Calculated properties

compound, space group, case, functional, remark, result, observed
AcLaS4, -, "(010) film, about 8 Å thick (on the ordered crystal's own axes), with Y for the outermost Ac", SOGGA, -, computed direct band gap 1.316 eV, -
Pd1 Si1 Ti1, Pnma, "In replacing Si (In_Si), 1 in 8", r²SCAN+D3(BJ), -, substitution energy E_sub 2.25 eV, -
Cl1 H1 Sc1, R3̄m, "Lu replacing Sc (Lu_Sc), 1 in 8", r²SCAN, -, density of states within about 0.4 eV of the Fermi energy 0.240 states/eV per atom, -
Ag1 F6 Na1 Tl2, R3, "Cd replacing Tl (Cd_Tl) (6-fold site), 1 in 6", MS0, -, total spin magnetic moment of the cell 1 μB; maximum local spin moment 0.601 μB, -
Pd5 Sn1, Cmme, -, r²SCAN+SOC, -, density of states within about 0.4 eV of the Fermi energy 0.727 states/eV per atom, -
F6 In1 Pt1, C2/m, "Zn replacing In (Zn_In), 1 in 4", HSE06+D3(BJ), doubtful: the cell isn't fully relaxed, substitution energy E_sub -0.40 eV, -
Co3 Cu3 Te8, R3̄m, "neutral missing Co atom (v_Co), 28-atom cell", r²SCAN, -, density of states within about 0.4 eV of the Fermi energy 0.501 states/eV per atom, -
Pt3 V1, Pmmn, -, OFR2, -, density of states within about 0.4 eV of the Fermi energy 0.880 states/eV per atom, -
Ba2WAlO6, Fm-3m, "Ga substituting for Al, 1 in 4", HSE, "doubtful: the cells may differ in a second way, such as a distortion that only some of them made, so their differences needn't come from the stated change", density of states within about 0.4 eV of the Fermi energy 0.231 states/eV per atom, -
B20 nickel monosilicide, -, "In replacing Si (In_Si), 1 in 16", HSE, -, substitution energy E_sub 0.74 eV, -
M-yttrium orthotantalate, C2/c, "Sc replacing Ta (Sc_Ta), 1 in 4", r²SCAN, -, computed max. energy gap near E_F 3.827 eV; computed occupied-unoccupied gap 0.637 eV, "undoped YTaO4 (C2/c): optical gap = 5.0 eV (single crystal, absorption edge from Tauc plots of polarized transmittance)"
C-type thulium pyrosilicate, -, "(110) surface plane, 5.3 Å film", r²SCAN, not the ground state, ionization potential (IP) 6.39 eV, -